Li5I2Br3 (space group Cmc21) / r2SCAN+D4 (remark: without LO-TO splitting) / highest Γ-point phonon frequency 367 cm^-1
OsTeS (space group Pmn21) / r2SCAN meta-GGA (remark: without LO-TO splitting) / highest Γ-point phonon frequency 365 cm^-1
TlHClF (space group Ima2) / r2SCAN meta-GGA (remark: without LO-TO splitting) / highest Γ-point phonon frequency 2864 cm^-1
KTlCl2 (space group P4/mmm) / r2SCAN+rVV10 (remark: without LO-TO splitting) / highest Γ-point phonon frequency 176 cm^-1
CaMg2Sb2 (space group P-3m1) / r2SCAN+rVV10 (remark: without LO-TO splitting) / highest Γ-point phonon frequency 252 cm^-1
Rb4Ba5W7O28 (space group P-4) / r2SCAN meta-GGA (remark: without LO-TO splitting) / highest Γ-point phonon frequency 947 cm^-1
Tl3InCl4 (space group R-3m) / r2SCAN+rVV10 (remark: without LO-TO splitting) / highest Γ-point phonon frequency 143 cm^-1
BaSiTeO6 (space group P312) / r2SCAN meta-GGA (remark: without LO-TO splitting) / highest Γ-point phonon frequency 747 cm^-1
Zn2(TeO3)Cl2 (space group P21/c) / r2SCAN+D4 (remark: without LO-TO splitting) / highest Γ-point phonon frequency 796 cm^-1
RbVTeO6 (space group C2) / r2SCAN meta-GGA (remark: without LO-TO splitting) / highest Γ-point phonon frequency 969 cm^-1
Mg2P2Se6 (space group R-3) / r2SCAN+rVV10 (remark: without LO-TO splitting) / highest Γ-point phonon frequency 495 cm^-1
rock-salt LiCl (space group Fm-3m) / r2SCAN+rVV10 (remark: without LO-TO splitting) / highest Γ-point phonon frequency 208 cm^-1 [experiment: LiCl (Fm-3m): highest zone-centre phonon 201 cm⁻¹ (film, far-infrared transmission)]
ordered K0.5Na0.5ZnP (space group Pmma) / r2SCAN+rVV10 (remark: without LO-TO splitting) / highest Γ-point phonon frequency 365 cm^-1
ordered Na0.5Li0.5O (space group P63/mmc) / r2SCAN meta-GGA (remark: without LO-TO splitting) / highest Γ-point phonon frequency 874 cm^-1
Ga4SnS4 (space group Pa-3) / r2SCAN+rVV10 (remark: without LO-TO splitting) / highest Γ-point phonon frequency 366 cm^-1
PbICl (lead chloride iodide) (space group Pnma) / r2SCAN+rVV10 (remark: without LO-TO splitting) / highest Γ-point phonon frequency 186 cm^-1
ZnGa4P4S (space group Imm2) / r2SCAN meta-GGA (remark: without LO-TO splitting) / highest Γ-point phonon frequency 392 cm^-1
RaSrHf2O6 (space group Cmcm) / DFT (PBEsol) (remark: without LO-TO splitting) / highest Γ-point phonon frequency 800 cm^-1
cadmoselite (cadmium selenide) / r2SCAN+rVV10 (remark: without LO-TO splitting) / highest Γ-point phonon frequency 188 cm^-1
AgBi2S3Br (space group P21/m) / r2SCAN+rVV10 (remark: without LO-TO splitting) / highest Γ-point phonon frequency 273 cm^-1
Pb5Te3I4 (space group P-1) / r2SCAN+rVV10 (remark: without LO-TO splitting) / highest Γ-point phonon frequency 121 cm^-1
Na4TeO5 (space group P-1) / r2SCAN meta-GGA (remark: without LO-TO splitting) / highest Γ-point phonon frequency 685 cm^-1
NaHTeO3 (space group P-1) / HSE06 hybrid DFT (remark: without LO-TO splitting) / highest Γ-point phonon frequency 2977 cm^-1
AcOBr (actinium oxybromide) (space group P4/nmm) / r2SCAN meta-GGA (remark: without LO-TO splitting) / highest Γ-point phonon frequency 430 cm^-1